First-principles data

Fe2Rh6AlGa3 (space group I4mm) | HSE06 hybrid DFT | E_f: -0.89 eV per atom
Cu2CoSiS4 (space group Pc) | r2SCAN meta-GGA (remark: not the ground state) | V/N: 17.6 A^3/atom [experimental value: Cu2CoSiS4 (I-42m): volume = 17.87 Å³/atom (diffraction)]
CdHgZnTe3 (space group P3m1) | DFT (PBEsol) | single-crystal elastic constant C44: 14.09 GPa | ν_H: 0.340 | speed of sound (longitudinal, polycrystalline): 3.160 km s⁻¹ | speed of sound (shear waves, polycrystal): 1.554 km s⁻¹ | Debye temperature from elastic constants: 163.2 K
Ta3Ge5As (space group C2) | DFT-LDA | density of states within about 0.2 eV of the Fermi energy: 0.323 states/eV per atom
Ta2WSiC4 (space group P3m1), -0.8% biaxial strain in the (0001) plane | HSEsol | computed energy gap: 0.00 eV
Cs2RbInF6 (space group Fm-3m) | DFT (PBEsol) | V/N: 21.0 A^3/atom
BaNiS3 (space group P63/mmc) | DFT (PBEsol) | V/N: 20.5 A^3/atom
Ba2SrTe3 (space group P-3m1) | RPA@r2SCAN | E_f: -2.07 eV per atom
Sc3GaO (space group Pm-3m), on the lattice of Sc3FeO | r2SCAN meta-GGA (remark: without LO-TO splitting) | highest Γ-point phonon frequency: 508 1/cm
CaYCuAg (space group F-43m) | DFT (PBEsol) | lowest q = 0 optical phonon frequency ν_opt (minus sign if imaginary): 70.78 1/cm | electron-phonon coupling strength λ: 0.443 | mean free path of electrons at room temperature: 6.005 nm
LiSrSb (space group P4/nmm) | PET-MAD-S 1.6 (machine-learned potential) | bulk elastic modulus: 35 GPa
Na2CaCl4 (space group Cmmm) | DFT-LDA | lowest q = 0 optical phonon frequency ν_opt (minus sign if imaginary): 56.33 1/cm
La2Y2O4TeSe (space group Amm2), +2% biaxial strain in the (001) plane | LC-ωPBE | computed direct band gap: 7.459 eV
RbNaTe (space group P4/nmm) | DFT (PBEsol) | bulk elastic modulus: 17 GPa
Ga3NAs2 (space group I-4m2), +1% biaxial strain in the (001) plane | r2SCAN0 | computed direct band gap: 1.163 eV
AlN (space group R3m), -0.8% uniaxial strain along [0001] | PET-OMat-S (machine-learned potential) | lattice thermal conductivity at room temperature, averaged over x, y and z: 201.4 W m-1 K-1 | κ_lat ⊥ c at room temperature: 223.4 W m-1 K-1 | isotropic average of the lattice thermal conductivity tensor at room temperature in the absence of isotopic disorder: 201.6 W m-1 K-1 [experimental value: unstrained AlN (phase not stated): thermal conductivity = 185 W/(m K) (ceramic, sintered with 5% YF3, yttrium aluminate second phase), thermal conductivity = 180 W/(m K) (ceramic, sintered with 8% Y2O3, yttrium aluminate second phase)]
Y3Fe2In (space group P4/mmm) | DFT (PBEsol) | density of states within about 0.2 eV of the Fermi energy: 1.349 states/eV per atom | spin polarisation in the vicinity of the Fermi level: -60.32 % | highest spin magnetic moment among all atomic sites: 1.934 μB
Rb2AuBr (space group P4/mmm) | PET-OMat-S (machine-learned potential) | G_VRH: 7.75 GPa | VRH Young's modulus: 19.33 GPa | single-crystal elastic constant C11: 27.11 GPa | single-crystal elastic constant C12: 5.58 GPa | single-crystal elastic constant C13: 4.94 GPa | single-crystal elastic constant C33: 29.46 GPa
zinc blende CdSe, -1% biaxial strain in the (110) plane | DFT (PBEsol) | V/N: 27.8 A^3/atom [experimental value: unstrained CdSe (P63mc): volume = 28.05 Å³/atom (diffraction)]
GaTaO4 (space group C2/m) | AK13 | computed energy gap: 4.69 eV [experimental value: GaTaO4 (P2/c): band gap = 4.61 eV (powder, diffuse reflectance)]
HfP2 (space group P6/mmm) | PET-OMAD-S (machine-learned potential) | V/N: 15.6 A^3/atom
LaBiAl2O6 (space group R3), +2% biaxial strain in the (0001) plane | MACE-MPA-0 (machine-learned potential) | energy relative to the unstrained structure: 10.75 meV/atom | mean biaxial stress (tension positive): 7.337 GPa
Al2AsP (space group P-4m2) | PET-OMat-S (machine-learned potential) | highest Γ-point phonon frequency of the simulation cell: 403.7 1/cm
HfIrSi2 (space group Pmn21) | HSE06 hybrid DFT | computed energy gap: 0.00 eV